compound	symmetry	system	theory	remark	result	experimental value
As4OSe4Te	Cm	-	MACE-MPA-0+D3(BJ) (machine-learned potential)	-	frequency of the lowest Γ-point optical mode (negative values denote imaginary frequencies) -135.4 cm-1	-
Bi2SbTe3	P3m1	-2% (0001) biaxial strain	PBE+D3(BJ)	-	volume 32.2 Å^3/atom	-
FeS	Fm-3m	-	DFT (PBE)	not the ground state	net magnetic moment μ 1.71 μB per atom	-
Ca3WO6	P21/c	+1.6% biaxial strain in the (001) plane, other dimensions held	DFT (PBE)	-	m_e* 1.14 mₑ	-
AlNbRu6	P4/mmm	+3.6% (001) biaxial strain	r2SCAN meta-GGA	-	unit cell dimension a 3.999 Å; length of lattice vector c 7.191 Å; D_calc 10.49 g cm⁻³; average nearest-neighbor distance 2.662 Å; distance from niobium to the closest atom in its first coordination shell 2.745 Å; maximum distance from Nb to its first-shell neighbors 2.828 Å	-
ordered Zr0.375Hf0.625Si	Pmm2	pressure: 2 GPa	DFT (PBE)	-	volume 17.7 Å^3/atom	-
Zr3MoN4	Cmmm	+1.5% strain along [010], no Poisson relaxation	DFT-LDA	-	mean density of states in a window of roughly ±0.2 eV centred on E_F 0.311 states/eV per atom	-
Bi3FeAl2O9	P4/mmm	-	PET-OMat-S (machine-learned potential)	without LO-TO splitting	highest phonon wavenumber at q = 0 (without LO–TO splitting) 747 cm-1	-
tetragonal ZrO2	-	-	r2SCAN meta-GGA	-	calculated minimum direct band gap 4.649 eV	ZrO2 (tetragonal, P42/nmc): smallest direct gap 5.87 eV (film, nanostructure, 5 nm layers in Al2O3 nanolaminate, Al2O3 absorption subtracted, optical transmission and reflection)
CdMgC2S6	R-3	-0.5% biaxial strain in the (0001) plane	PET-MAD-S 1.6 (machine-learned potential)	-	volume 19.3 Å^3/atom	-
Li2TaNbO6	R3	+2.4% strain along [11-20], no Poisson relaxation	DFT (PBEsol)	-	average nearest-neighbor distance 1.939 Å; distance from tantalum to the closest atom in its first coordination shell 1.903 Å; maximum distance from Ta to its first-shell neighbors 2.108 Å	-
FePdB2	I-4m2	lattice parameters set to FeNiB2 values	DFT (PBEsol)	-	net magnetic moment μ 0.17 μB per atom	-
BaMn2As2	I4/mmm	+0.5% (001) biaxial strain	DFT (PBEsol)	-	calculated band gap E_g 0.00 eV	unstrained BaMn2As2 (I4/mmm): band gap 0.86 eV (single crystal, infrared transmission)
Co3NiB2	Fmm2	-0.75% uniaxial deformation along [010]	DFT (PBE)	-	mean density of states in a window of roughly ±0.2 eV centred on E_F 1.215 states/eV per atom; near-E_F spin polarization -53.55 %; maximum spin magnetic moment on a single atom 0.891 μ_B; strain energy 0.509 meV/atom; uniaxial stress (+ tensile, − compressive) -2.051 GPa	-
FeCo2Ni	P4/mmm	-	DFT-LDA	doubtful	bulk modulus B_0 230 GPa	-
CsCl-type TlI	Pm-3m	-	DFT-LDA	-	Hill-averaged shear modulus G_H 11.85 GPa; modulus of elasticity (Hill average) 31.18 GPa; second-order elastic constant C11 45.98 GPa; second-order elastic constant C12 19.36 GPa; second-order elastic constant C44 10.96 GPa	-
BaSrZrTiO6	Pmm2	+4.5% (001) biaxial strain	r2SCAN meta-GGA	doubtful	distance from oxygen to the closest atom in its first coordination shell 1.811 Å	-
HfNb3N4	R-3m	pressure: 8 GPa	DFT (PBEsol)	-	unit cell dimension a 3.091 Å; length of lattice vector c 30.32 Å; D_calc 10.19 g cm⁻³; average nearest-neighbor distance 2.182 Å; distance from nitrogen to the closest atom in its first coordination shell 2.167 Å; maximum distance from N to its first-shell neighbors 2.200 Å	-
Cs3CoBr5	I4/mcm	-	DFT-LDA	-	volume 34.9 Å^3/atom	volume 37.39 Å³/atom (diffraction)
Sc3AlB2N6	Cm	-	DFT-LDA	-	heat of formation -1.60 eV atom⁻¹	-
Bh CoPt	P-6m2	-	optB88-vdW	-	net magnetic moment μ 1.07 μB per atom	CoPt (tetragonal, P4/mmm): saturation moment per atom 1.18 μB
ordered Ge1.5Si1.5N4	P-6	+1.5% (0001) biaxial strain, out-of-plane dimension fixed	optB88-vdW	-	m_e* 0.34 mₑ	-
GaBP2	P3m1	-	PW91	-	volume 16.3 Å^3/atom	-
Hf2Nb2CrN5	I4/mmm	+2.4% biaxial strain in the (001) plane, other dimensions held	DFT (PBEsol)	-	net magnetic moment μ 0.21 μB per atom	-